Simulation summary

When barium yttrium indium selenide (Ba2YInSe5) (space group Cmc21) (-1% equibiaxial strain in (001)) is calculated with HSE06@PBE, the calculated direct band gap is 2.050 eV. In the lab, unstrained Ba2YInSe5 (Cmc21) shows a band gap of 2.31 eV (powder, diffuse reflectance).
We ran HSE06@PBE on Cd8SSeTe6 (space group Pmm2) (+0.5% equibiaxial strain in (100)) and found that its calculated direct band gap is 1.097 eV.
We ran HSE06@PBE on Ba2HfO4 (space group I4/mmm) (-2% uniaxial strain along [001]) and found that its calculated direct band gap is 5.266 eV.
When tantalum niobium oxide (TaNbO5) (space group P2/m) (+1.5% equibiaxial strain in (001)) is calculated with HSE06@PBE, the calculated direct band gap is 4.463 eV.
We ran GW (G0W0@PBE) on Ba2BiTaO6 (space group R-3) (-1% biaxial strain in the (0001) plane) and found that its calculated direct band gap is 3.567 eV. When Ba2BiTaO6 (R-3) is measured, the band gap is 3.2 eV (film, 40 nm, optical absorption).
When SnSSe (space group Cc) (+1.6% [010] uniaxial strain, lateral dimensions fixed) is calculated with LDA, the calculated direct band gap is 1.372 eV.
When In5Al3N8 (space group C2/m) (-0.5% biaxial strain in the (010) plane) is calculated with PBEsol, the calculated direct band gap is 1.401 eV.
We ran HSE06 on TiO2 (space group P42/nmc) (on the lattice of HfO2) and found that its calculated direct band gap is 3.553 eV. Experimentally, unstrained TiO2 (anatase, I41/amd) has a smallest direct gap of 3.5 eV.